DFT results

Q: What does r²SCAN give for ScVBO4 (Pnma, #62)?
A: The site magnetic moment (max.) is 2.09 Bohr magnetons, the saturation magnetization is 0.00 T and the FM stabilisation energy against the most favourable competing order is -21 meV per magnetic atom.

Experimentally, VCl2 (CdI2 type, P-3m1) has a formation enthalpy of -110 kcal/mol, or -1.59 eV/atom (298 K).
Task: estimate the r²SCAN+rVV10 result for VCl2 (Pmma).
Answer: enthalpy of formation -1.73 eV/atom

Task: estimate the r²SCAN result for ThMn2 (Fd-3m, #227).
Answer: site magnetic moment (max.) 3.81 Bohr magnetons, saturation magnetization 0.00 T, magnitude of the spin polarization at the Fermi level 0.0 % and FM stabilisation energy against the most favourable competing order -165 meV per magnetic atom

Task: estimate the a learned potential (on structures that it relaxed and DFT didn't) result for sodium lanthanum oxide (Pmmn, #59) (ion: Na, by: vacancy, directions: 1).
Answer: sodium vacancy migration energy Em (machine-learning interatomic potential) 0.83 eV

Q: What does r²SCAN give for Co2AlGe2 (P-3m1)?
A: The enthalpy of formation is -0.17 eV/atom.

Task: estimate the r²SCAN result for MnNiBeAl (F-43m, #216).
Answer: site magnetic moment (max.) 3.41 Bohr magnetons, saturation magnetization 1.00 T, magnitude of the spin polarization at the Fermi level 27 % and FM stabilisation energy against the most favourable competing order 120 meV per magnetic atom

Task: estimate the r²SCAN+U result for LiNiFe4O8 (C2/m).
Answer: enthalpy of formation -1.64 eV/atom

In experiments on LiGaO2 (Pna21), the volume is 10.75 Å³/atom (diffraction).
Q: What does r²SCANh give for lithium gallium oxide (I-42d, #122)?
A: The volume per atom is 10.6 Å³ per atom.

Q: What does r²SCAN give for Sr3PbN (Pm-3m)?
A: The elastic shear modulus is 27.3 GPa and the elastic modulus is 68 GPa.

Q: What does HSE give for KCuF4 (I4/mcm)?
A: The volume per atom is 16.1 Å³ per atom.

Q: What does r²SCAN give for Li3Fe2O5 (C2/m, #12)?
A: The site magnetic moment (max.) is 3.87 Bohr magnetons and the saturation magnetization is 0.96 T.

Q: What does r²SCAN give for MnFeSi (Pnma, #62)?
A: The energy released on F2 uptake is 8.33 eV per molecule and the first-step gravimetric F2 capacity is 71.1 %.

Q: What does r²SCAN give for Li2CuHfO4 (I-4m2, #119)?
A: The mass density is 6.83 g/cm³, the E_hull (compound itself excluded from the hull) is 58 meV per atom and the atomisation energy per atom is 5.48 eV/atom.

Task: estimate the r²SCAN+rVV10 result for K4BeP2 (R-3m).
Answer: magnetic moment per atom 0.00 μB per atom

Task: estimate the HSE result for sodium zinc antimonide (P63mc, #186).
Answer: calculated VBM–CBM gap 0.61 eV

Q: What does r²SCAN+U+rVV10 give for cesium tetrachlorocobaltate(II) (Pnma, #62)?
A: The enthalpy of formation is -1.82 eV/atom.

Q: What does r²SCAN+rVV10 give for CsSbAs2O6 (P-3m1, #164)?
A: The mass density is 4.14 g/cm³, the E_hull (compound itself excluded from the hull) is 44 meV per atom and the atomisation energy per atom is 4.21 eV/atom.

Task: estimate the r²SCAN+rVV10 result for Cs3LaV2O8 (P-3m1).
Answer: bulk modulus K 46 GPa

Q: What does r²SCAN+U give for Mn16O31 (Fmm2, #42) (remark: the magnetic order is undecided)?
A: The magnetic moment per atom is 0.04 μB per atom.

Q: What does HSE give for zinc dibromide (P63mc, #186)?
A: The calculated direct gap Eg^dir is 4.61 eV.

Task: estimate the LAK result for trilithium phosphide (Fm-3m, #225).
Answer: magnetic moment per atom 0.00 μB per atom

Task: estimate the r²SCAN result for TlCuAuO4 (C2/c, #15).
Answer: mass density 10.46 g/cm³, E_hull (compound itself excluded from the hull) -11 meV per atom and atomisation energy per atom 3.56 eV/atom

Task: estimate the r²SCAN+rVV10 result for Mn3Cr2S6 (P-31m, #162).
Answer: mass density 4.12 g/cm³, E_hull (compound itself excluded from the hull) 81 meV per atom and atomisation energy per atom 4.33 eV/atom

Experiment gives Rh2NiSn (Fm-3m) a volume of 14.44 Å³/atom (diffraction).
Q: What does GGA-PBE give for full-Heusler Rh2NiSn?
A: The volume per atom is 14.8 Å³ per atom.